KNa2B3O6 (No. 14)
functional: r2SCAN
static k value: 6.6

K2TlInTe4 (I-42m)
functional: PBEsol
static k value: 15.0

K2W4O13 (No. 168)
functional: LDA
static k value: 39.4

NaSnP (No. 186)
functional: r2SCAN+rVV10
static k value: 13.3

zabuyelite (Li2CO3) (No. 15)
functional: r2SCAN
static k value: 5.2
experimental value: static permittivity = 4.9 (monoclinic, at 166 kHz)

Rb2ThF6 (P-62m)
functional: r2SCAN+rVV10
static k value: 7.3

SiO(SO4) (No. 15)
functional: r2SCAN+rVV10
static k value: 11.4

CsPbF3 (R3c)
functional: r2SCAN
static k value: 13.8

YBiV2O8 (No. 82)
functional: r2SCAN
static k value: 38.4

LiSCN (Pnma)
functional: r2SCAN+rVV10
static k value: 8.1

β-GaAlO3
functional: r2SCAN
static k value: 9.6

K3Bi2(PO4)3 (No. 15)
functional: r2SCAN
static k value: 14.2

Li2MoO4 (Fd-3m)
functional: r2SCAN
static k value: 10.9
experimental value: Li2MoO4 (R-3): static permittivity = 5.5 (ceramic, microwave frequency, sintered at 540 C)

PbCdCl4 (No. 88)
functional: r2SCAN+rVV10
static k value: 19.2

NaMgPO4 (No. 82)
functional: r2SCAN
static k value: 4.9

Li4HfTe4 (No. 10)
functional: r2SCAN
static k value: 22.9

Na3GaAl2F12 (C2)
functional: r2SCAN
static k value: 6.8

B2 AgBr
functional: r2SCAN
static k value: 56.8
experimental value: AgBr (face centered cubic, Fm-3m): static permittivity = 13.1

KBaP (No. 189)
functional: r2SCAN
static k value: 36.7

smirnite (Bi2O2(TeO3))
functional: r2SCAN+D4
static k value: 30.8
experimental value: static permittivity = 36 (single crystal, along c, 295 K, AC dielectric measurement)

RbTlTiO3 (Cmcm)
functional: r2SCAN
static k value: 13.8

Li2CN2 (No. 139)
functional: r2SCAN+rVV10
static k value: 5.0

NbCO4 (Cmm2)
functional: r2SCAN+D4
static k value: 17.8

Zr2MoO6F2 (No. 35)
functional: r2SCAN+rVV10
static k value: 23.5

Li3(N3)Cl2 (No. 12)
functional: r2SCAN
static k value: 11.8

Cs2AlH5 (No. 123)
functional: r2SCAN
static k value: 19.5

orthorhombic ε-Ga2O3
functional: r2SCAN
static k value: 17.2
experimental value: Ga2O3 (C2/m): static permittivity = 10 (approximate)

La4Ti3O12 (R-3)
functional: r2SCAN
static k value: 58.6

Sm3BiO7 (No. 38)
functional: r2SCAN
static k value: 30.1

cubic antiperovskite Mg3AsN
functional: r2SCAN+rVV10
static k value: 29.3

Zn(SeCN)2 (No. 82)
functional: r2SCAN+rVV10
static k value: 5.0

Na2SiN2 (Pbcn)
functional: r2SCAN
static k value: 14.4